{"formula": "NaLiBa2Ca4N2", "sg": "Amm2, No. 38", "xc": "DFT (PBE)", "N(E) within ~0.4 eV of EF [states/eV per atom]": 0.674}
{"formula": "ZrTi2N3", "sg": "P-3m1, No. 164", "case": "neutral Zr_Ti center, 24-atom cell", "xc": "DFT (PBE)", "N(E) within ~0.4 eV of EF [states/eV per atom]": 0.378}
{"formula": "GeTi3O8", "sg": "R3m, No. 160", "xc": "DFT (PBEsol)", "a-axis lattice constant [Å]": 5.828, "c [Å]": 28.65, "ρ_calc [g/cc]": 2.035, "mean nearest-neighbor separation [Å]": 1.776, "average distance between Ti and its 4 nearest neighbours [Å]": 1.801}
{"formula": "CoAl", "sg": "R-3m, No. 166", "case": "(10-10) facet, 6.2 Å film", "xc": "DFT (PBEsol)", "N(E) within ~0.2 eV of EF [states/eV per atom]": 0.990, "spin polarisation near the Fermi level [%]": -30.48, "maximum atom-resolved spin moment [Bohr magnetons]": 1.008}
{"formula": "halite (NaCl)", "xc": "PET-OMat-S (machine-learned potential)", "polycrystalline P-wave velocity [km s⁻¹]": 4.532, "polycrystalline transverse sound velocity [km s⁻¹]": 2.648, "Debye temperature derived from elastic moduli [K]": 307.0, "experimental value": "longitudinal speed of sound 4.53 km/s (298 K), transverse speed of sound 2630 m/s (halite), Debye temperature 321 K (from elastic constants at 4.2 K)"}
{"formula": "Cs2PdCl6", "sg": "Fm-3m", "xc": "DFT (PBEsol)", "ρ_calc [g/cc]": 3.700, "mean nearest-neighbor separation [Å]": 2.602, "a-axis lattice constant [Å]": 10.16, "average distance between Cs and its 12 nearest neighbours [Å]": 3.601, "experimental value": "a = 10.16 Å (K2PtCl6 type)"}
{"formula": "Cu2TlS2", "sg": "I4/mmm, No. 139", "xc": "DFT (PBEsol)", "a-axis lattice constant [Å]": 3.700, "c [Å]": 13.37, "ρ_calc [g/cc]": 7.178, "mean nearest-neighbor separation [Å]": 2.508, "shortest interatomic contact [Å]": 2.320, "experimental value": "a = 3.777, c = 13.379 Å (diffraction)"}
{"formula": "ordered Hf0.5Ti0.5O2", "sg": "Pmc2_1, No. 26", "case": "(110) facet, 7.1 Å film", "xc": "DFT (PBEsol)", "electron affinity [eV]": 4.1}